Computed values

[MACE-MPA-0 (machine-learned potential)] scheelite-type calcium tungstate, -1% biaxial strain in the (001) plane: E_strained − E_unstrained = 1.355 meV per atom, mean in-plane stress (negative in compression) = -1.630 GPa
[r2SCAN meta-GGA] O₅TaV (Pm), at 4.5 GPa: V/N = 11.8 Å3/atom; vs observed: O5TaV (Pnma) at ambient pressure: volume 16.19 Å³/atom (diffraction)